DFT results

With DD-r²SCANH, we obtain for PGaO2S (P4mm, #99) a calculated bandgap energy of 1.12 eV.
With GGA-PBEsol, we obtain for RbAg2RhF6 (R-3, #148) a total (electronic + ionic) dielectric constant of 6.8.
With LAK, we obtain for WV2 (Fd-3m, #227) (using the TaV2 cell parameters) a mean density of states in a window of roughly ±0.2 eV centred on E_F of 0.496 states/eV per atom.
Calculations on Mg5S2Te3 (I-4m2) (+3.6% shear strain between [110] and [001]) with r²SCAN yield a lowest q = 0 optical phonon frequency ν_opt (minus sign if imaginary) of 44.03 cm^-1, an average high-frequency dielectric constant of 4.654 and a static refractive index n(0) averaged over directions of 2.157.
Calculations on Mg2Cd4TeSSe4 (C2/m, #12) ((001) biaxial strain, ε = -0.75%) with r²SCAN yield a strain energy of 0.964 meV per atom and an average in-plane stress (tensile positive) of -0.928 GPa.
Calculations on AlBN2 (Pmc2_1, #26) ((001) biaxial strain, ε = +0.5%) with PBEsol on HSE06 bands+SOC yield an electron mobility (directional average, 300 K) of 93.25 cm2/V·s, an electron mobility (strain-plane average, 300 K) of 123.9 cm2/V·s, a mobility of electrons along the normal to the strained plane at T = 300 K of 31.90 cm2/V·s, a directionally averaged hole mobility at 300 K of 51.34 cm2/V·s, a mean μ_p within the strained plane at T = 300 K of 65.84 cm2/V·s and a hole mobility perpendicular to the strained plane at 300 K of 22.35 cm2/V·s.
Calculations on Ta2Nb7 (C2/m, #12) ((100) biaxial strain, ε = -2%) with HSE06 yield a calculated bandgap energy of 0.00 eV.
With r²SCAN, we obtain for TiNbCN (P4/mmm) a volume of 10.5 Å3/atom.
Calculations on vacancy-ordered double perovskite Cs2PtCl6 (under 3 GPa) with PET-OMat-S (machine-learned potential) yield a volume of 27.2 Å3/atom. When Cs2PtCl6 (Fm-3m) at ambient pressure is measured, the volume is 29.41 Å³/atom (diffraction).
With r²SCANh, we obtain for BeHF (I2_12_12_1, #24) (under biaxial strain of -3% in the (100) plane, other dimensions fixed) a calculated minimum direct energy gap of 8.039 eV.
With r²SCAN, we obtain for AlAsO4 (Fd-3m, #227) a harmonic mean of the directional hole effective masses of 1.630 m₀ and a max. Γ phonon freq. (computed cell) of 1026 cm^-1.
With HSE06, we obtain for CdSe (R3m, #160) a calculated bandgap energy of 1.53 eV. In experiments on CdSe (hexagonal, P63mc), the band gap is 1.74 eV.
Calculations on Sc2WB6 (P6/mmm, #191) with LDA (remark: without LO-TO splitting) yield a highest optical phonon frequency at Γ of 892 cm^-1.
With EAM (force field), we obtain for WCuAl (Imma, #74) (remark: without LO-TO splitting) a highest optical phonon frequency at Γ of 460 cm^-1.
With WC, we obtain for SrLaNb2O6 (I-42m) a mean density of states in a window of roughly ±0.2 eV centred on E_F of 0.366 states/eV per atom.
With GGA-PBEsol, we obtain for Ba2AuAs (Fm-3m, #225) (remark: without LO-TO splitting) a highest optical phonon frequency at Γ of 107 cm^-1.
Calculations on chalcostibite CuSbS2 ((100) biaxial strain, ε = -1.2%) with r²SCAN yield a strain energy of 2.148 meV per atom and an average in-plane stress (tensile positive) of -1.407 GPa.
Calculations on Ga4NP3 (P-4m2, #115) with SG4 yield a ΔE_f of -0.27 eV atom⁻¹.
With PBE0, we obtain for SnPtS2Se2 (C2/m, #12) (uniaxially strained by +1.6% along [001], zero transverse strain) a calculated bandgap energy of 1.66 eV.
Calculations on Ti3Zn2Ga (P-3m1) (on the lattice of Sc3Zn2Ga) with LDA (VWN) yield a mean density of states in a window of roughly ±0.2 eV centred on E_F of 1.144 states/eV per atom.
With PET-OMat-S (machine-learned potential), we obtain for K2NaLiS2 (P-4m2, #115) (remark: without LO-TO splitting) a highest optical phonon frequency at Γ of 299 cm^-1.
Calculations on BaSrW2O8 (I-4m2, #119) with N12 (remark: without LO-TO splitting) yield a highest optical phonon frequency at Γ of 965 cm^-1.
With HSE06, we obtain for TiWCu (P4/nmm, #129) (remark: doubtful: it includes the strain energy of another functional's geometry) a ΔE_f of -0.11 eV atom⁻¹.
Calculations on Sb2SnSe5 (P1, #1) with r²SCAN+D3(BJ) yield a ΔE_f of -0.24 eV atom⁻¹.